Simulation summary

compound	space group	case	measured	functional	remark	result
Na2SeO4	Fddd	neutral Na vacancy, 28-atom cell	-	DFT-PBE	-	average outward breathing displacement of the defect's nearest neighbours 0.130 Å; greatest distance moved by any host atom 0.220 Å
3C-SiC	-	-	volume = 10.35 Å³/atom (diffraction)	DFT-PBE	-	volume 11 Å³/atom
Ti2ZrSnO8	I-4, #82	-	-	SevenNet-l3i5 (machine-learned potential)	-	frequency of the highest optical mode at Γ in the computed cell 732.5 1/cm
1T-TiSe2	-	2D sheet, 4 layers thick	-	DFT (LDA)	-	average DOS within approximately ±0.2 eV of the Fermi level 0.328 states/eV per atom
Ge3Si2C	Imm2, #44	-	-	DFT-PBEsol	-	average DOS within approximately ±0.4 eV of the Fermi level 0.072 states/eV per atom
GeSb2Te4	-	Si_Sb defect (site 1 of 2) in a sheet, 1/8 substitution	-	DFT-PBE	doubtful	work function 4.9 eV
MgZnO2(11-20) surface	R3m, #160	thickness t = 8.1 Å	-	DFT-PBEsol	-	ionization potential (IP) 5.5 eV
HfGeO4	I41/a, #88	N_O defect, 1/16 substitution	-	DFT-PBE	doubtful: it includes the strain energy of another functional's geometry	energy of substitution 4.4 eV
Ba2Se3S	P1, #1	-	-	DFT-PBE	-	polycrystalline longitudinal elastic wave velocity v_l 3.251 km s⁻¹; speed of sound (shear waves, polycrystal) 1.658 km s⁻¹; Debye temperature Θ_D from the average sound velocity 172.4 K
CoPtSi4	P4/mmm, #123	Cu_Co defect, 1/4 substitution	-	DFT-PBEsol	-	average DOS within approximately ±0.4 eV of the Fermi level 0.217 states/eV per atom
Ga2AlAs2Sb	P3m1	(11-20) surface, 8.3 Å film	-	PBE+D3(BJ)	-	ionization potential (IP) 4.9 eV
L12 FeNi3(111) surface	-	thickness t = 6.0 Å	-	DFT-PBEsol	-	net spin moment 1.2 μB/atom
ZrSn2S6	C2/m, #12	2D sheet, 1 ML	-	PBE+D3(BJ)	-	directionally averaged hole effective mass (harmonic mean) 0.348 m_0
YLuSe2F2	R-3m	(11-20) surface, 6.1 Å film	-	DFT-PBE	-	surface energy per unit area 0.7 J/m²
GeSb2SeTe3	R3m	sheet, 2 layers	-	r2SCAN+rVV10	doubtful: the k-points may have missed a band edge, or a crossing of bands	ionization potential (IP) 4.3 eV
InGaAl2P4(11-20) surface	R3m, #160	thickness t = 5.9 Å	-	DFT-PBE	-	ionization potential (IP) 5.6 eV
Al	Fm-3m, #225	Sn_Al defect, 1/27 substitution	-	DFT (LDA)	-	average DOS within approximately ±0.4 eV of the Fermi level 0.448 states/eV per atom
Ag2S(010) surface	Cmcm, #63	thickness t = 7.4 Å	Ag2S (P21/c): electron affinity = 3.66 eV	DFT-PBE	-	conduction band minimum below the vacuum level 3.8 eV
alpha-cristobalite SiO2	P41212	neutral Si vacancy, 24-atom cell	-	DFT-PBE	doubtful	largest local spin magnetic moment μ_spin 0.762 μ_B
Sr2TiSnO6	I4/m, #87	-	-	PBE0	-	calculated band gap 5.3 eV
Al2InN3(10-10) surface	P-3m1, #164	thickness t = 5.2 Å	-	PBE+D3(BJ)	-	work function 3.8 eV
ThCr2Si2-type BaPd2As2(100) surface	-	thickness t = 9.0 Å	-	DFT-PBE	-	work function 3.7 eV
AlCu(11-20) surface	P-6m2, #187	thickness t = 12.4 Å	-	PET-OMat-S (machine-learned potential)	-	surface energy per unit area 1.2 J/m²
Ga2AlSb3(11-20) surface	P3m1, #156	thickness t = 4.3 Å	-	DFT-r2SCAN	-	ionization potential (IP) 5.1 eV